Relaxed structures from a DFT study of Ga on C's site in Si2CN4 (Aea2)

They can include metastable forms and reference structures, such as a clean host or a free molecule. Learned potentials proposed many of the starting structures, and made any amorphous part.

A periodic cell (C11GaN48Si24, charge -3), relaxed in r2SCAN with forces of up to 0.34 eV/Å left:
84
Lattice="10.9346 0 0 5.4673 -6.963 -7.2743 5.4673 6.963 -7.2743" pbc="T T T"
C 16.4 -0.07 -14.311
N 13.908 -1.2 -11.86
C 19.122 -0.035 -11.872
N 19.001 1.167 -11.857
N 19.22 -1.235 -11.801
C 13.674 -0.017 -11.703
N 13.469 1.153 -11.505
Si 14.116 4.006 -9.786
Si 7.699 -4.224 -9.651
Si 13.093 -4.23 -9.732
Si 10.395 -2.86 -9.741
Si 15.834 -2.888 -9.694
Si 11.387 2.779 -9.734
Si 16.869 2.8 -9.683
Si 8.661 4.275 -9.665
N 10.978 -1.267 -9.61
C 10.966 -0.059 -9.56
N 16.127 -1.231 -9.453
C 16.349 -0.042 -9.462
N 10.966 1.144 -9.454
N 16.576 1.14 -9.411
N 11.58 -3.873 -8.966
N 14.307 -3.267 -8.967
N 8.873 -3.085 -8.972
N 12.897 3.103 -8.952
N 7.45 3.193 -8.967
N 15.615 3.73 -8.97
N 17.075 -3.79 -8.934
N 10.182 3.73 -8.948
Si 11.421 -4.206 -7.282
Si 14.144 -2.892 -7.293
Si 8.814 -2.568 -7.314
N 9.057 -0.866 -7.326
Si 13.097 2.778 -7.279
Si 7.579 2.871 -7.29
Si 10.365 4.085 -7.286
Si 15.816 4.31 -7.293
Si 6.175 -3.876 -7.209
C 8.484 0.186 -7.164
N 13.688 -1.264 -7.097
C 13.594 -0.06 -7.082
N 11.04 -5.831 -6.984
N 13.493 1.141 -7.02
N 7.939 1.243 -6.96
N 10.853 5.69 -7.006
N 16.121 5.879 -6.989
N 6.066 3.186 -6.561
N 12.941 -3.865 -6.527
N 10.23 -3.225 -6.542
N 15.637 -3.2 -6.53
N 11.561 3.082 -6.52
N 8.838 3.798 -6.527
N 14.285 3.769 -6.541
N 6.66 -5.295 -6.427
N 7.444 -2.987 -6.439
Si 7.46 -4.32 -5.089
Si 5.955 2.805 -4.904
Si 14.147 4.104 -4.863
Si 13.097 -4.175 -4.828
Si 10.302 -2.936 -4.845
Si 4.845 -2.828 -4.844
Si 11.448 2.73 -4.831
Si 8.709 4.131 -4.844
N 5.193 -1.185 -4.657
N 10.678 -1.289 -4.556
C 10.88 -0.1 -4.591
C 5.417 -0.007 -4.645
N 11.064 1.096 -4.58
N 5.664 1.173 -4.599
N 8.805 -3.363 -4.161
N 11.559 -3.874 -4.106
N 6.07 -3.771 -4.104
N 3.324 -3.15 -4.087
N 12.94 3.139 -4.083
N 7.464 3.176 -4.117
N 4.727 3.719 -4.123
N 10.21 3.69 -4.093
N 8.206 -1.304 -2.333
C 8.119 -0.105 -2.301
N 8.019 1.103 -2.233
N 2.722 1.186 -2.182
N 2.989 -1.102 -2.099
C 2.435 0.01 -1.671
Ga 1.097 0.009 -0.108

A periodic cell (C11GaN48Si24, charge -3), relaxed in r2SCAN with forces of up to 0.25 eV/Å left:
84
Lattice="10.9346 0 0 5.4673 -6.963 -7.2743 5.4673 6.963 -7.2743" pbc="T T T"
C 16.425 -0.032 -14.31
Ga 10.521 0.203 -13.326
C 19.731 0.082 -12.17
N 13.967 -1.203 -11.766
N 19.297 -1.118 -11.84
N 19.072 1.167 -11.847
C 13.715 -0.018 -11.713
N 13.506 1.16 -11.566
Si 14.152 4.022 -9.789
Si 13.123 -4.211 -9.72
Si 7.702 -4.09 -9.683
Si 15.873 -2.885 -9.683
Si 10.434 -2.809 -9.74
Si 11.409 2.832 -9.703
Si 16.897 2.787 -9.704
Si 8.685 4.186 -9.694
N 10.982 -1.214 -9.534
C 10.971 -0.006 -9.513
N 16.217 -1.248 -9.421
C 16.433 -0.057 -9.449
N 16.64 1.128 -9.39
N 10.987 1.198 -9.431
N 11.609 -3.834 -8.967
N 14.345 -3.249 -8.96
N 8.912 -3.075 -8.962
N 15.639 3.702 -8.976
N 17.095 -3.835 -8.913
N 12.921 3.14 -8.942
N 7.463 3.233 -8.944
N 10.191 3.785 -8.925
Si 11.466 -4.169 -7.278
Si 14.151 -2.848 -7.291
Si 8.843 -2.62 -7.294
Si 13.128 2.811 -7.268
Si 7.607 2.912 -7.265
Si 10.396 4.123 -7.254
Si 15.834 4.302 -7.314
Si 6.105 -3.985 -7.171
N 8.901 -0.922 -7.231
N 16.277 5.854 -7.213
N 13.647 -1.235 -7.125
C 13.584 -0.031 -7.096
C 8.424 0.179 -7.116
N 11.033 -5.793 -7.03
N 13.508 1.17 -7.015
N 10.873 5.728 -7.004
N 7.985 1.288 -6.948
N 12.974 -3.842 -6.534
N 7.524 -3.267 -6.504
N 10.284 -3.182 -6.534
N 15.666 -3.076 -6.542
N 11.584 3.106 -6.513
N 6.098 3.207 -6.544
N 8.867 3.84 -6.508
N 14.321 3.77 -6.537
N 6.312 -5.354 -6.232
Si 7.406 -4.341 -5.062
Si 5.974 2.849 -4.888
Si 14.19 4.265 -4.877
Si 13.163 -4.258 -4.834
Si 10.331 -2.93 -4.825
Si 4.856 -2.786 -4.839
Si 11.503 2.754 -4.824
Si 8.746 4.136 -4.819
N 5.178 -1.142 -4.592
C 10.947 -0.086 -4.578
C 5.418 0.036 -4.622
N 11.211 1.099 -4.566
N 5.656 1.215 -4.588
N 10.689 -1.263 -4.543
N 8.812 -3.336 -4.163
N 11.602 -3.858 -4.112
N 6.083 -3.699 -4.059
N 3.334 -3.096 -4.096
N 7.499 3.178 -4.11
N 12.993 3.207 -4.09
N 10.244 3.677 -4.079
N 4.768 3.769 -4.111
N 8.249 -1.283 -2.325
C 8.149 -0.087 -2.288
C 2.798 0.062 -2.151
N 8.028 1.121 -2.213
N 2.716 1.267 -2.151
N 2.932 -1.135 -2.115

A periodic cell (C11GaN48Si24, charge -1), relaxed in r2SCAN with forces of up to 0.28 eV/Å left:
84
Lattice="10.9346 0 0 5.4673 -6.963 -7.2743 5.4673 6.963 -7.2743" pbc="T T T"
C 16.398 -0.058 -14.32
Ga 11.392 0.117 -13.864
N 13.793 -1.181 -11.933
C 19.109 -0.069 -11.889
N 19.036 1.137 -11.856
N 19.188 -1.271 -11.846
C 13.705 0.017 -11.73
N 13.567 1.197 -11.525
Si 10.422 -2.841 -9.75
Si 14.131 4.029 -9.771
Si 13.106 -4.234 -9.735
Si 7.691 -4.12 -9.679
Si 15.839 -2.878 -9.695
Si 11.413 2.784 -9.737
Si 16.886 2.777 -9.695
Si 8.692 4.146 -9.711
N 10.976 -1.247 -9.618
C 10.96 -0.04 -9.568
N 10.952 1.164 -9.482
N 16.142 -1.237 -9.412
C 16.379 -0.052 -9.433
N 16.622 1.127 -9.392
N 11.591 -3.861 -8.974
N 14.33 -3.284 -8.968
N 8.894 -3.084 -8.969
N 12.92 3.089 -8.961
N 7.463 3.203 -8.961
N 15.636 3.71 -8.976
N 10.201 3.756 -8.961
N 17.096 -3.799 -8.922
Si 11.437 -4.205 -7.29
Si 14.153 -2.909 -7.298
Si 8.862 -2.553 -7.309
N 9.029 -0.858 -7.314
Si 13.074 2.726 -7.291
Si 7.605 2.881 -7.28
Si 10.389 4.098 -7.285
Si 15.774 4.194 -7.303
Si 6.185 -3.846 -7.196
N 13.685 -1.303 -7.068
C 13.562 -0.104 -7.078
C 8.46 0.195 -7.148
N 15.873 5.822 -7.097
N 10.994 -5.817 -7.007
N 13.425 1.092 -7.029
N 10.867 5.701 -7.021
N 7.918 1.253 -6.943
N 6.102 3.24 -6.551
N 12.967 -3.906 -6.54
N 10.276 -3.19 -6.543
N 15.662 -3.189 -6.533
N 7.51 -3.052 -6.454
N 11.556 3.076 -6.521
N 14.284 3.671 -6.534
N 8.861 3.811 -6.538
N 6.651 -5.277 -6.378
Si 7.54 -4.242 -5.036
Si 5.971 2.817 -4.902
Si 14.15 4.078 -4.878
Si 8.703 4.151 -4.855
Si 13.105 -4.219 -4.849
Si 10.347 -2.91 -4.843
Si 4.874 -2.824 -4.848
Si 11.426 2.738 -4.834
C 5.401 0 -4.668
N 5.635 1.182 -4.668
N 5.151 -1.176 -4.611
C 10.897 -0.082 -4.568
N 10.754 -1.278 -4.539
N 11.04 1.12 -4.532
N 8.838 -3.298 -4.153
N 11.581 -3.887 -4.112
N 6.107 -3.757 -4.107
N 3.352 -3.195 -4.111
N 12.942 3.121 -4.092
N 7.48 3.171 -4.12
N 4.733 3.725 -4.127
N 10.214 3.741 -4.102
N 8.209 -1.304 -2.282
C 8.114 -0.106 -2.279
N 2.891 -1.175 -2.153
C 2.784 0.027 -2.189
N 7.999 1.1 -2.236
N 2.682 1.229 -2.153

A periodic cell (C11GaN48Si24, charge -1), relaxed in r2SCAN with forces of up to 0.46 eV/Å left:
84
Lattice="10.9346 0 0 5.4673 -6.963 -7.2743 5.4673 6.963 -7.2743" pbc="T T T"
C 16.401 0.052 -14.314
Ga 10.489 -0.112 -13.856
N 13.751 -1.14 -11.853
C 13.688 0.067 -11.893
N 18.988 1.184 -11.903
N 13.614 1.269 -11.863
C 19.097 -0.015 -11.726
N 19.245 -1.196 -11.532
Si 7.735 -4.016 -9.77
Si 13.179 -4.151 -9.704
Si 10.459 -2.797 -9.733
Si 15.912 -2.764 -9.697
Si 11.439 2.83 -9.747
Si 16.961 2.89 -9.689
Si 14.166 4.118 -9.672
Si 8.763 4.24 -9.733
C 10.912 0.026 -9.562
N 10.887 1.234 -9.604
N 10.929 -1.178 -9.484
N 16.145 -1.107 -9.406
C 16.408 0.068 -9.432
N 16.66 1.25 -9.397
N 11.668 -3.768 -8.953
N 17.172 -3.677 -8.972
N 14.408 -3.206 -8.956
N 8.953 -3.091 -8.953
N 12.967 3.073 -8.972
N 7.535 3.296 -8.964
N 10.273 3.853 -8.971
N 15.701 3.808 -8.925
Si 6.093 -4.189 -7.308
Si 11.48 -4.106 -7.275
Si 14.258 -2.887 -7.274
Si 8.794 -2.725 -7.285
N 12.844 0.862 -7.299
Si 13.002 2.558 -7.308
Si 7.714 2.908 -7.299
Si 10.427 4.2 -7.289
N 5.991 -5.82 -7.157
Si 15.69 3.851 -7.2
C 13.401 -0.197 -7.137
C 8.315 0.106 -7.085
N 8.2 1.305 -7.091
N 10.992 -5.706 -7.004
N 8.442 -1.091 -7.024
N 10.873 5.811 -7.011
N 13.929 -1.263 -6.935
N 15.765 -3.241 -6.551
N 13.011 -3.828 -6.531
N 7.577 -3.663 -6.534
N 10.313 -3.076 -6.521
N 6.203 3.172 -6.533
N 11.586 3.186 -6.537
N 8.895 3.908 -6.538
N 14.353 3.076 -6.45
N 15.23 5.267 -6.366
Si 14.334 4.243 -5.022
Si 7.713 -4.078 -4.882
Si 4.961 -2.821 -4.901
Si 13.155 -4.148 -4.844
Si 10.433 -2.734 -4.834
Si 6.062 2.814 -4.846
Si 11.514 2.914 -4.836
Si 8.756 4.218 -4.848
N 5.308 -1.19 -4.655
C 5.54 -0.008 -4.651
C 10.959 0.09 -4.562
N 5.788 1.168 -4.591
N 10.803 -1.11 -4.543
N 11.111 1.285 -4.516
N 13.024 3.306 -4.152
N 6.193 -3.742 -4.127
N 11.644 -3.73 -4.095
N 3.451 -3.169 -4.119
N 8.918 -3.122 -4.087
N 7.58 3.194 -4.104
N 4.825 3.736 -4.097
N 10.281 3.897 -4.112
C 2.816 0.113 -2.276
N 2.7 1.309 -2.293
N 2.95 -1.091 -2.219
C 8.148 -0.033 -2.179
N 8.051 1.17 -2.167
N 8.235 -1.236 -2.119

A periodic cell (C11GaN48Si24, atomic moments summing to 0.7 μB), relaxed in r2SCAN with forces of up to 0.22 eV/Å left:
84
Lattice="10.9346 0 0 5.4673 -6.963 -7.2743 5.4673 6.963 -7.2743" pbc="T T T"
C 16.348 0.031 -14.294
Ga 10.532 -0.199 -13.665
N 19.836 -0.962 -12.295
C 19.246 0.098 -12.018
N 13.829 -1.199 -11.81
C 13.665 -0.006 -11.836
N 13.488 1.189 -11.791
N 18.799 1.18 -11.807
Si 13.133 -4.164 -9.682
Si 7.671 -4.09 -9.722
Si 15.866 -2.854 -9.69
Si 10.411 -2.813 -9.696
Si 11.427 2.848 -9.7
Si 16.94 2.781 -9.733
Si 14.206 4.129 -9.684
Si 8.691 4.169 -9.694
N 16.663 1.13 -9.573
N 10.756 -1.172 -9.475
C 16.444 -0.051 -9.514
C 10.9 0.026 -9.472
N 16.245 -1.235 -9.41
N 11.031 1.224 -9.427
N 12.943 3.206 -8.96
N 15.685 3.633 -8.953
N 11.623 -3.768 -8.934
N 17.087 -3.819 -8.938
N 8.891 -3.16 -8.941
N 14.354 -3.199 -8.937
N 7.499 3.164 -8.947
N 10.215 3.827 -8.948
Si 11.45 -4.121 -7.26
Si 8.693 -2.852 -7.259
Si 14.186 -2.779 -7.275
Si 7.703 2.73 -7.283
Si 13.114 2.836 -7.29
Si 15.962 3.942 -7.283
Si 10.364 4.172 -7.27
Si 5.904 -4.138 -7.238
N 13.656 -1.19 -7.068
C 8.254 -0.053 -7.065
C 13.574 0.012 -7.083
N 8.292 1.151 -7.129
N 11.055 -5.739 -6.986
N 13.468 1.211 -7.045
N 5.885 5.346 -6.977
N 10.709 5.801 -6.983
N 8.23 -1.255 -6.949
N 15.945 -5.494 -6.846
N 14.39 3.732 -6.555
N 7.488 -3.864 -6.536
N 12.981 -3.779 -6.522
N 10.231 -3.144 -6.52
N 15.738 -2.948 -6.534
N 6.144 2.822 -6.522
N 11.615 3.234 -6.53
N 8.859 3.769 -6.515
Si 13.092 -4.094 -4.851
Si 11.502 2.895 -4.852
Si 14.293 4.207 -4.92
Si 7.642 -4.155 -4.845
Si 4.916 -2.784 -4.832
Si 10.361 -2.749 -4.849
Si 6.012 2.734 -4.807
Si 8.715 4.137 -4.842
N 10.692 -1.104 -4.615
C 10.992 0.066 -4.619
N 11.305 1.233 -4.572
N 5.264 -1.197 -4.397
C 5.443 -0.01 -4.401
N 5.617 1.179 -4.307
N 6.125 -3.781 -4.105
N 11.597 -3.711 -4.108
N 3.405 -3.202 -4.094
N 8.849 -3.145 -4.104
N 7.521 3.154 -4.087
N 12.984 3.43 -4.098
N 4.809 3.783 -4.107
N 10.23 3.77 -4.097
N 2.637 1.24 -2.359
C 2.723 0.037 -2.305
N 2.822 -1.164 -2.226
N 7.995 1.161 -2.166
C 8.246 -0.016 -2.14
N 8.504 -1.194 -2.044

A periodic cell (C23GaN96Si48, charge -1), relaxed in r2SCAN with forces of up to 0.30 eV/Å left:
168
Lattice="0 -13.9259 0 0 0 -14.5487 10.9346 -6.963 -7.2743" pbc="T T T"
Ga 10.929 -6.966 -21.558
N 10.476 -19.266 -21.376
N 10.251 -16.699 -21.087
Si 7.656 -18.096 -19.396
Si 10.352 -16.653 -19.376
Si 8.799 -9.788 -19.436
N 8.508 -8.139 -19.195
C 8.218 -6.97 -19.164
N 7.921 -5.806 -19.069
N 10.6 -15.081 -18.818
N 7.526 -10.693 -18.667
N 10.276 -10.218 -18.662
N 8.861 -17.133 -18.641
Si 8.696 -16.758 -16.972
Si 7.697 -11.104 -17.005
Si 4.94 -9.805 -16.976
Si 10.436 -9.804 -17.002
Si 5.985 -4.159 -16.976
C 8.178 -13.943 -16.764
N 8.089 -12.739 -16.805
N 10.803 -8.165 -16.776
N 8.263 -15.145 -16.665
N 5.301 -8.178 -16.694
C 5.451 -6.981 -16.746
N 5.596 -5.786 -16.738
N 7.501 -17.752 -16.22
N 10.215 -17.109 -16.221
N 6.178 -10.765 -16.24
N 3.433 -10.184 -16.232
N 8.918 -10.152 -16.236
N 4.78 -3.185 -16.216
Si 10.381 -16.743 -14.553
Si 6.024 -11.129 -14.562
Si 3.251 -9.821 -14.559
Si 8.757 -9.791 -14.562
Si 7.653 -18.087 -14.544
Si 4.922 -16.766 -14.537
Si 0.392 -10.965 -14.515
Si 2.244 -4.224 -14.549
C 2.895 -6.988 -14.388
N 2.907 -5.783 -14.432
N 5.308 -15.142 -14.261
N 10.748 -15.115 -14.289
C 5.502 -13.955 -14.316
N 5.711 -12.767 -14.313
N 2.917 -8.19 -14.292
N 8.401 -8.162 -14.304
C 8.219 -6.971 -14.311
N 8.042 -5.78 -14.257
N 0.455 -1.628 -14.098
N 6.14 -17.739 -13.794
N 8.869 -17.108 -13.805
N 1.995 -10.728 -13.823
N 7.529 -10.737 -13.8
N 4.771 -10.204 -13.815
N 10.265 -10.15 -13.799
N 0.684 -4.195 -13.812
N 3.404 -3.177 -13.79
Si 2.136 -11.105 -12.161
Si 8.712 -16.744 -12.131
Si 7.682 -11.09 -12.118
Si 4.916 -9.815 -12.145
Si 10.42 -9.786 -12.123
Si 0.586 -4.239 -12.101
Si 5.995 -4.165 -12.116
Si 3.279 -2.795 -12.123
N 8.335 -15.114 -11.88
C 2.717 -13.921 -11.889
C 8.196 -13.917 -11.893
N 2.422 -12.752 -11.916
N 8.057 -12.718 -11.851
N 5.256 -8.176 -11.904
N 10.803 -8.16 -11.869
C 5.445 -6.985 -11.906
N 3.018 -15.084 -11.799
N 5.63 -5.795 -11.849
C 0.004 -6.965 -11.598
N 0.343 -5.812 -11.54
N 7.51 -17.717 -11.373
N 10.229 -17.099 -11.386
N 0.659 -10.676 -11.385
N 6.158 -10.742 -11.382
N 3.409 -10.198 -11.393
N 8.901 -10.121 -11.368
N 2.075 -3.756 -11.365
N 4.792 -3.188 -11.372
Si 7.661 -18.081 -9.694
Si 4.952 -16.729 -9.704
Si 10.363 -16.734 -9.708
Si 0.5 -11.09 -9.725
Si 5.996 -11.082 -9.703
Si 3.239 -9.784 -9.732
Si 8.783 -9.793 -9.672
Si 2.243 -4.131 -9.695
N 5.338 -15.101 -9.462
N 10.62 -15.091 -9.477
C 5.483 -13.906 -9.473
N 0.137 -12.729 -9.491
N 2.838 -8.149 -9.537
C 8.246 -6.973 -9.451
C 2.759 -6.945 -9.491
N 7.973 -5.802 -9.491
C 0.002 -0.003 -9.525
N 5.633 -12.709 -9.426
N 8.525 -8.146 -9.355
N 2.685 -5.742 -9.387
N 2.019 -10.737 -8.963
N 7.503 -10.704 -8.957
N 4.757 -10.122 -8.965
N 6.154 -17.702 -8.939
N 8.87 -17.121 -8.941
N 10.259 -10.253 -8.94
N 0.722 -3.783 -8.947
N 3.436 -3.133 -8.945
Si 8.691 -16.67 -7.276
Si 2.18 -11.095 -7.288
Si 7.686 -11.073 -7.285
Si 4.916 -9.761 -7.287
Si 0.555 -4.144 -7.278
Si 6.012 -4.123 -7.261
Si 3.281 -2.798 -7.27
N 8.022 -15.112 -7.164
Si 10.543 -9.93 -7.24
C 8.04 -13.907 -7.12
N 2.893 -15.104 -6.985
C 2.719 -13.913 -7.034
N 2.54 -12.722 -7.021
N 8.027 -12.705 -7.026
N 5.237 -8.124 -7.033
C 0.002 -6.962 -7.039
C 5.435 -6.934 -7.04
N 0.191 -5.772 -7.006
N 5.618 -5.745 -6.99
N 7.531 -17.716 -6.515
N 0.673 -10.736 -6.525
N 6.163 -10.694 -6.541
N 8.941 -10.167 -6.548
N 3.409 -10.146 -6.527
N 2.067 -3.778 -6.53
N 4.795 -3.146 -6.52
Si 6.02 -11.075 -4.869
Si 2.225 -4.142 -4.856
Si 4.942 -16.724 -4.841
Si 0.516 -11.102 -4.85
Si 3.255 -9.796 -4.845
N 5.301 -15.094 -4.571
C 0.002 -13.926 -4.623
C 5.488 -13.904 -4.628
N 0.136 -12.728 -4.595
N 5.68 -12.713 -4.625
N 2.877 -8.168 -4.575
C 2.742 -6.97 -4.62
N 2.608 -5.772 -4.61
N 6.143 -17.702 -4.096
N 2.036 -10.766 -4.097
N 4.778 -10.145 -4.108
N 0.708 -3.789 -4.113
N 3.427 -3.169 -4.098
Si 2.155 -11.096 -2.402
Si 0.573 -4.161 -2.435
Si 3.27 -2.81 -2.418
N 2.946 -15.094 -2.206
C 2.69 -13.918 -2.179
C 0 -6.967 -2.235
N 0.316 -5.806 -2.218
N 2.427 -12.741 -2.093
N 0.678 -10.644 -1.667
N 2.066 -3.778 -1.667

A periodic cell (C23GaN96Si48, charge +1, atomic moments summing to 1.4 μB), relaxed in r2SCAN with forces of up to 0.11 eV/Å left:
168
Lattice="0 -13.9259 0 0 0 -14.5487 10.9346 -6.963 -7.2743" pbc="T T T"
N 10.779 -19.511 -21.241
N 10.253 -17.026 -21.075
Ga 10.385 -7.263 -20.858
N 8.925 -7.896 -19.637
Si 8.852 -9.738 -19.491
Si 7.622 -17.973 -19.373
Si 10.407 -16.731 -19.384
C 8.32 -6.841 -19.296
N 10.732 -15.11 -19.095
N 7.881 -5.768 -19.058
C 10.923 -13.926 -19.045
N 7.536 -10.45 -18.67
N 10.318 -10.109 -18.685
N 6.142 -17.593 -18.632
N 8.898 -17.112 -18.633
Si 8.737 -16.664 -16.963
Si 7.713 -10.981 -17.018
Si 4.934 -9.728 -16.978
Si 10.463 -9.744 -16.989
Si 5.998 -4.07 -16.959
C 8.235 -13.823 -16.866
N 8.111 -12.624 -16.925
N 8.364 -15.023 -16.778
N 10.826 -8.106 -16.802
C 5.465 -6.901 -16.758
N 5.666 -5.713 -16.759
N 5.279 -8.093 -16.713
N 6.194 -10.673 -16.258
N 7.516 -17.626 -16.22
N 10.253 -17.028 -16.22
N 3.427 -10.129 -16.234
N 8.942 -10.065 -16.24
N 4.775 -3.135 -16.213
Si 7.68 -18.024 -14.55
Si 6.044 -11.084 -14.588
Si 3.275 -9.818 -14.552
Si 8.77 -9.734 -14.554
Si 2.289 -4.226 -14.568
Si 4.935 -16.712 -14.537
Si 10.412 -16.7 -14.532
Si 0.522 -11.094 -14.521
N 0.337 -1.571 -14.495
N 5.703 -12.721 -14.383
N 2.82 -5.811 -14.356
N 10.784 -15.081 -14.25
C 5.491 -13.906 -14.337
N 8.393 -8.113 -14.279
C 2.827 -7.016 -14.324
C 8.227 -6.92 -14.327
N 8.061 -5.726 -14.324
N 5.284 -15.091 -14.234
N 2.842 -8.218 -14.227
N 6.163 -17.684 -13.803
N 8.897 -17.066 -13.79
N 2.062 -10.807 -13.808
N 7.552 -10.721 -13.827
N 4.801 -10.156 -13.824
N 10.283 -10.107 -13.813
N 0.733 -4.057 -13.795
N 3.423 -3.181 -13.798
Si 7.692 -11.102 -12.152
Si 4.95 -9.782 -12.152
Si 8.741 -16.743 -12.105
Si 2.206 -11.123 -12.12
Si 10.441 -9.785 -12.13
Si 0.587 -4.212 -12.086
Si 6.008 -4.142 -12.135
Si 3.285 -2.825 -12.124
C 2.72 -13.941 -11.861
C 8.224 -13.926 -11.878
N 8.062 -12.73 -11.895
N 5.318 -8.156 -11.882
C 5.466 -6.959 -11.91
N 5.613 -5.763 -11.878
N 2.854 -15.139 -11.848
N 8.389 -15.119 -11.799
N 2.551 -12.748 -11.813
N 10.838 -8.176 -11.819
N 0.165 -5.777 -11.645
N 7.525 -17.733 -11.373
N 10.254 -17.143 -11.368
N 0.695 -10.725 -11.372
N 6.172 -10.743 -11.402
N 3.436 -10.152 -11.397
N 8.909 -10.13 -11.397
N 2.094 -3.816 -11.37
N 4.806 -3.158 -11.381
Si 7.662 -18.131 -9.705
Si 10.408 -16.83 -9.688
Si 4.973 -16.724 -9.709
Si 0.529 -11.05 -9.687
Si 5.998 -11.089 -9.728
Si 3.272 -9.763 -9.727
Si 8.785 -9.834 -9.711
Si 2.25 -4.132 -9.685
C 0.015 -13.87 -9.487
C 5.497 -13.908 -9.475
N 2.897 -8.136 -9.488
C 2.762 -6.94 -9.458
N 7.977 -5.857 -9.475
N 10.775 -15.22 -9.357
N 5.372 -15.107 -9.444
N 0.121 -12.671 -9.415
N 5.624 -12.709 -9.443
C 8.284 -7.022 -9.436
N 2.628 -5.744 -9.366
N 8.612 -8.184 -9.312
N 2.052 -10.713 -8.956
N 7.509 -10.729 -8.974
N 10.253 -10.395 -8.995
N 4.786 -10.113 -8.972
N 0.728 -3.749 -8.96
N 3.457 -3.139 -8.96
N 6.166 -17.719 -8.941
N 8.895 -17.196 -8.941
Si 8.722 -16.75 -7.294
Si 2.214 -11.064 -7.279
Si 7.662 -11.115 -7.31
Si 10.501 -10.054 -7.347
Si 4.941 -9.742 -7.3
Si 0.567 -4.112 -7.283
Si 5.988 -4.113 -7.26
Si 3.29 -2.76 -7.292
N 8.286 -15.138 -7.074
C 2.746 -13.876 -7.052
C 8.149 -13.941 -7.093
N 8.002 -12.746 -7.054
N 2.886 -15.072 -7.034
N 2.604 -12.681 -7.009
N 5.323 -8.116 -7.04
C 0.022 -6.926 -7.027
C 5.447 -6.917 -7.031
N 0.196 -5.734 -7.019
N 5.586 -5.722 -6.949
N 8.953 -10.215 -6.575
N 2.088 -3.747 -6.552
N 7.526 -17.728 -6.509
N 0.698 -10.72 -6.529
N 6.177 -10.688 -6.543
N 3.435 -10.095 -6.535
N 4.808 -3.091 -6.525
Si 0.551 -11.116 -4.86
Si 6.04 -10.988 -4.858
Si 3.26 -9.747 -4.855
Si 2.256 -4.117 -4.884
Si 4.923 -16.626 -4.849
N 5.266 -14.985 -4.607
C 0.059 -13.944 -4.61
C 5.544 -13.809 -4.605
N 0.218 -12.75 -4.614
N 2.855 -8.13 -4.588
C 2.777 -6.927 -4.636
N 2.706 -5.723 -4.622
N 5.84 -12.638 -4.547
N 2.059 -10.737 -4.102
N 4.785 -10.082 -4.111
N 0.722 -3.828 -4.146
N 3.423 -3.107 -4.108
Si 0.607 -4.266 -2.495
Si 2.224 -11.122 -2.43
Si 3.255 -2.804 -2.419
N 0.36 -5.915 -2.285
C 2.744 -13.929 -2.18
N 2.647 -12.728 -2.168
C 0.093 -7.086 -2.217
N 2.855 -15.125 -2.131
N 0.695 -10.833 -1.663
N 2.076 -3.834 -1.688
